Simulation summary

crystal & space group & system & experiment & theory & remark & result \\
\hline
Tl2CdZnF6 & Fm-3m & on the lattice of Cs2CdZnF6 & - & GW (G₀W₀@PBE) & - & computed minimum direct energy gap 6.341 eV \\
ordered Ti0.5Hf0.5 & Pmma, No. 51 & - & - & MS1 & doubtful: it includes the strain energy of another functional's geometry & E_form 0.02 eV atom⁻¹ \\
Cu2ZrP2 & P-3m1 & +1.5% uniaxial strain along [0001] & - & DFT (PBEsol) & - & wavenumber of the lowest-lying optical phonon at the Brillouin zone centre (negative if imaginary) 111.0 cm-1 \\
Zn3Se2Te & Imm2 & -1.5% biaxial strain in the (001) plane & - & DFT (r2SCAN) & - & a-axis length 4.058 angstrom; b-axis lattice constant 12.16 angstrom; c-axis length 5.900 angstrom; density ρ 5.495 g/cm^3; mean nearest-neighbour distance 2.475 angstrom; minimum first-shell coordination distance d_min of Zn 2.449 angstrom \\
Sn3GeSe8 & C2 & - & - & DFT (r2SCAN) & - & harmonic mean of the directional hole effective masses 0.532 m_0; Hill shear modulus 8.91 GPa; VRH-averaged elastic modulus E 22.32 GPa; maximum zone-centre vibrational frequency of the computational cell 286.9 cm-1; ΔH_mix relative to GeSe2 (I-42d) and SnSe2 (I-42d) 0.615 meV atom⁻¹; Poisson's ratio (Hill) 0.252 \\
Pd3Al & P4/mbm & - & - & WC+SOC & - & N(E) within ~0.4 eV of E_F 0.625 states/eV per atom \\
VTi3C2N2 & Cmmm, No. 65 & - & - & DFT (PBEsol) & - & wavenumber of the lowest-lying optical phonon at the Brillouin zone centre (negative if imaginary) 168.6 cm-1; EPC constant λ 0.593; 300 K electron mean free path 4.186 nm \\
Li2Na2Cs4Te3Se & Fmm2, No. 42 & - & - & DFT (PBEsol) & - & mean atomic volume 35.2 Å^3/atom \\
strontium zinc oxide & P3121, No. 152 & - & SrZnO2 (Pnma): band gap = 3.95 eV (nanostructure, optical absorption edge) & r²SCAN+D3(BJ) & - & computed minimum direct energy gap 2.797 eV \\
SrAgBi & I41md & - & SrAgBi (P63/mmc): volume = 29.10 Å³/atom (diffraction) & DFT (PBEsol) & - & mean atomic volume 30.4 Å^3/atom \\
Ga3BN4 & P-43m, No. 215 & - & - & DFT (LDA) & - & E_form -0.82 eV atom⁻¹ \\
Y3C & R-3c, No. 167 & - & - & DFT (r2SCAN) & - & density ρ 4.599 g/cm^3; mean nearest-neighbour distance 2.512 angstrom; a-axis length 6.281 angstrom; c-axis length 17.68 angstrom; average of the 6 shortest interatomic distances from the C site 2.512 angstrom \\